Calculated properties

Calculations on Li2ScTlS2Se2 (#1) (uniaxial strain ∥ [010]: -1.5%) with evGW0@r²SCAN yield a computed band gap E_g of 3.29 eV.
With HISS+SOC, we obtain for LaAuGe (P-6m2) an electronic DOS in a window of about ±0.2 eV centered on the Fermi energy of 0.437 states/eV per atom and an average v_F of 3.760 10⁵ m/s.
Calculations on ZnGaAlSeTe3 (#1) with hybrid DFT (HSE06) yield an atomic volume of 29.4 Å³ per atom.
With DFT (r2SCAN), we obtain for CdZn2Se3 (#156) (at 1.5 GPa) a computed band gap E_g of 1.38 eV.
Calculations on In3B2NAs4 (#160) with DFT (r2SCAN) yield a wavenumber of the lowest-lying optical phonon at the Brillouin zone centre (negative if imaginary) of 34.15 cm^-1.
With DFT (LDA), we obtain for Be4CdTe5 (I-4m2) (+1.6% uniaxial strain along [001]) a computed band gap E_g of 1.64 eV.
With HSE06+BSE, we obtain for Li4OBr2 (I4/mmm) an exciton binding energy (lowest direct state) of 0.657 eV, an energy of the lowest optically active exciton of 5.612 eV and an index of refraction n at a wavelength of 589 nm accounting for electron-hole attraction of 1.939.
Calculations on Rh3Ga (#194) with PET-MAD-S 1.6 (machine-learned potential) (remark: without LO-TO splitting) yield an ω_max(Γ) of 266 cm^-1.
With OFR2, we obtain for NbCo2Cu (#123) an electronic DOS in a window of about ±0.2 eV centered on the Fermi energy of 0.212 states/eV per atom and an average v_F of 3.997 10⁵ m/s.
With DFT (r2SCAN), we obtain for ordered Ba0.25Sr0.75ClF (#107) a density ρ of 3.744 g/cm³, a ⟨d_NN⟩ of 2.729 Å, a cell length a of 6.546 Å, a c-axis length of 12.79 Å and a mean distance between the fluorine site and the 10 closest atoms of 3.010 Å.
With DFT (PBEsol), we obtain for ε-FeSi-type NiSi (uniaxial strain ∥ [111]: +2.4%) (remark: without LO-TO splitting) an ω_max(Γ) of 382 cm^-1. Experimentally, NiSi (Pnma) has a highest zone-centre phonon of 398 cm⁻¹ (film, Raman scattering at room temperature).
With DFT (LDA), we obtain for Zn2HfO4 (Cmmm) a formation energy per atom of -2.54 eV per atom.
With MACE-MPA-0 (machine-learned potential), we obtain for LaZn2Ge2 (#12) a Hill-averaged shear modulus G_H of 30.71 GPa, a Hill-averaged Young's modulus of 80.57 GPa, a ν (Hill average) of 0.312, an aggregate compressional wave velocity V_P of 4.051 km/s, a transverse acoustic velocity v_T in polycrystalline form of 2.119 km/s and an elastic-constant Debye temperature T_D of 259.4 K.
Calculations on MgMo2Rh3 (#123) with DFT (PBEsol) yield a c33 of 271.8 GPa, a c44 of 136.1 GPa, a direction-averaged Drude plasma frequency of 6.216 eV, an intraband plasma energy for polarisation parallel to the basal plane of 6.564 eV, a c-axis Drude plasma frequency of 5.453 eV and a ρ_0λ averaged over transport directions of 7.755 10⁻¹⁶ Ω m².
With DFT (PBEsol), we obtain for rutile OsO2 (sheared by +5.4% between the [110] and [001] axes) (remark: doubtful: the average over energy may be far from the value at the Fermi level itself, and can even change the other way) an electronic DOS in a window of about ±0.2 eV centered on the Fermi energy of 0.518 states/eV per atom.
With AM05, we obtain for Ta2W3N5 (#187) an atomic volume of 10.2 Å³ per atom.
Calculations on TaNi6Cu (P-6m2) with PET-OMat-S (machine-learned potential) yield a formation energy per atom of -0.14 eV per atom.
Calculations on ZrAg2Ga (#139) with DFT (r2SCAN) yield a formation energy per atom of -0.12 eV per atom.
With r²SCAN+D3(BJ), we obtain for AgHSe (Aem2) a wavenumber of the lowest-lying optical phonon at the Brillouin zone centre (negative if imaginary) of 47.87 cm^-1.
With hybrid DFT (HSE06), we obtain for TiPtAuLi (#119) a formation energy per atom of -0.63 eV per atom.
Calculations on Ba2AuSi (#160) with SCAN yield an electronic DOS in a window of about ±0.2 eV centered on the Fermi energy of 0.690 states/eV per atom and an average v_F of 3.132 10⁵ m/s.
Calculations on Al3NP2 (#156) with hybrid DFT (HSE06) yield a cell length a of 3.604 Å, a c-axis length of 8.960 Å, a density ρ of 2.584 g/cm³, a ⟨d_NN⟩ of 2.127 Å, a smallest first-neighbour distance of phosphorus of 2.279 Å and a longest P–X distance (X = first-shell neighbor) of 2.347 Å.
With SCAN, we obtain for IrCu2Ga (#123) an electronic DOS in a window of about ±0.2 eV centered on the Fermi energy of 0.294 states/eV per atom and an average v_F of 6.372 10⁵ m/s.
Calculations on rock-salt CdS (biaxially strained by +1% in the (111) plane) with MACE-MPA-0 (machine-learned potential) yield an atomic volume of 21.1 Å³ per atom. Experiment gives unstrained CdS (F-43m) a volume of 24.81 Å³/atom (diffraction).